DFT results

| Compound | Symmetry | Case | experiment | Functional | Remark | Result |
|---|---|---|---|---|---|---|
| K₂LiMnF₆ (potassium lithium manganese fluoride) | No. 225 | - | - | GGA-PBEsol | - | volume 12.7 Å³/atom |
| silver bismuth diselenide | No. 156 | - | AgBiSe2 (R-3m): volume 24.77 Å³/atom (diffraction) | GGA-PBEsol | - | volume 30.3 Å³/atom |
| rock-salt InN | Fm-3m | - | InN (P63mc): volume 15.39 Å³/atom (diffraction) | GGA-PBE | - | volume 13.0 Å³/atom |
| CsCr2O6 | Fd-3m | on the lattice of CsMo2O6 | - | GGA-PBE | - | electronic DOS in a window of about ±0.4 eV centered on the Fermi energy 0.466 states/eV per atom; DOS spin polarization near EF 84.27 %; maximum spin magnetic moment on a single atom 0.727 μ_B |
| MgZnO2 | P-4m2 | -2% biaxial strain in the (001) plane | - | rigid-ion Morse (force field) | - | volume 11.8 Å³/atom |
| Y₂ScGaN₄ (yttrium scandium gallium nitride) | No. 166 | -3% axial strain in the [11̄00] direction | - | GGA-PBEsol | doubtful | electron effective mass m* 0.28 m0 |
| Al₅As₄Sb | No. 160 | -0.8% axial strain in the [0001] direction | - | GGA-PBEsol | - | volume 24.0 Å³/atom |
| LaCrO3 | P63/mmc | - | - | SevenNet-0 (machine-learned potential) | - | lowest optical-branch frequency at the BZ center (negative for an imaginary mode) 68.21 cm-1 |
| Ge2FeTaO6 | P4/mmm | - | - | GGA-PBE | - | net magnetization 0.24 μB/atom |
| hafnium(IV) silicate | No. 65 | (001) in-plane biaxial strain of -2% | - | PET-OMAD-S (machine-learned potential) | - | energy relative to the unstrained structure 12.38 meV atom⁻¹; mean in-plane normal stress in the tension-positive convention -10.03 GPa |
| BaPdZnAs₂ (barium palladium zinc arsenide) | No. 12 | - | - | PET-OMAD-S (machine-learned potential) | - | E_form -0.69 eV per atom |
| CsPbBrCl₂ perovskite | No. 123 | - | - | GGA-PBE | - | electron effective mass m* 0.23 m0 |
| Li₂Co₃Ni₃C₂ (lithium cobalt nickel carbide) | No. 115 | - | - | RPBE | - | electronic DOS in a window of about ±0.2 eV centered on the Fermi energy 0.722 states/eV per atom; DOS spin polarization near EF -50.50 %; maximum spin magnetic moment on a single atom 0.525 μ_B |
| aurous chloride | - | nanosheet, isotropic in-plane strain of -0.5% | - | PBE+D3 | doubtful | hole eff. mass (directional harmonic avg.) 0.373 m0 |
| CaTaFe4 | F-43m | +3% biaxial strain in the (001) plane | - | MACE-MPA-0 (machine-learned potential) | - | volume 14.9 Å³/atom |
| cubic CsPbF3 | Pm-3m | +1.5% uniaxial strain along [001] | unstrained CsPbF3 (Pm-3m): volume 22.12 Å³/atom (diffraction) | GGA-PBEsol | - | volume 22.4 Å³/atom |
| cubic tripotassium antimonide | - | under 4 GPa | - | r²SCAN | - | lowest optical-branch frequency at the BZ center (negative for an imaginary mode) 91.57 cm-1 |
| cubic perovskite AlBiO₃ | - | under 2.5 GPa | AlBiO3 (perovskite, R3c) at ambient pressure: density 8.201 g/cm³ (from unit-cell volume) | r²SCAN | - | a-axis length 3.743 Å; density 8.993 g cm⁻³; ⟨dNN⟩ 2.026 Å; shortest Al nearest-neighbour distance 1.871 Å; distance from Al to its farthest first-shell neighbor 1.871 Å; volumetric strain -1.146 % |
| niobium(IV) sulfide | - | nanosheet | - | PET-OMat-S (machine-learned potential) | - | average in-plane Young's modulus of the sheet 72.99 N/m |
| TaNb4C5 | R-3m | +1.5% shear strain between [11-20] and [0001] | - | PET-OMat-S (machine-learned potential) | doubtful | energy relative to the unstrained structure 1.550 meV atom⁻¹; shearing stress 2.894 GPa |
| BaTi2SnS6 | P4/mmm | at 1 GPa | - | GGA-PBE | - | volume 21.7 Å³/atom |
| monoclinic LiYO2 | P21/c | -1.2% biaxial strain in the (001) plane | - | GGA-PBE | - | distance from Li to its farthest first-shell neighbor 1.975 Å; out-of-plane strain normal to (001) 1.095 % |
| In₆P₅As | No. 156 | - | - | MACE-MPA-0 (machine-learned potential) | - | E_form -0.23 eV per atom |
| zincblende chromium monoselenide | - | - | CrSe (P63/mmc): volume 17.97 Å³/atom (diffraction) | PET-OMat-S (machine-learned potential) | - | volume 24.5 Å³/atom |
| As2SeTe2 | R-3m | - | - | PBE+D3 | - | calculated Eg^dir 0.246 eV |
| HfMoS₄ (hafnium molybdenum sulfide) | - | nanosheet | - | BLYP | doubtful: it includes the strain energy of another functional's geometry | E_form -1.05 eV per atom |
| Ga6P2AsSb3 | Pmm2 | - | - | PET-OMAD-S (machine-learned potential) | - | bulk modulus B0 59 GPa |
| WVB₂ (tungsten vanadium boride) | No. 25 | - | - | PET-OMAD-S (machine-learned potential) | doubtful: it relaxed to a cell whose proportions differ from the given one's by over 8% | lowest optical-branch frequency at the BZ center (negative for an imaginary mode) 181.6 cm-1 |
| Ba₃SrTa₂O₉ (barium strontium tantalum oxide) | No. 164 | (112̄0) in-plane biaxial strain of +2% | unstrained Ba3SrTa2O9 (P63/mmc): volume 16.34 Å³/atom (diffraction) | AM05 | - | volume 16.0 Å³/atom |
| metallic silver | - | - | a = 4.07 Å, density 10.5 g/cm³ (bulk) | GGA-PBEsol | - | a-axis length 4.053 Å; density 10.76 g cm⁻³; ⟨dNN⟩ 2.866 Å |
| cubic SrHfO3 | Pm-3m | - | band gap 6.1 eV (cubic perovskite) | WC | - | calculated band gap 3.73 eV |
| Sc₂YLuO₆ (scandium yttrium lutetium oxide) | No. 6 | - | - | MACE-MPA-0 (machine-learned potential) | - | lowest optical-branch frequency at the BZ center (negative for an imaginary mode) 86.62 cm-1 |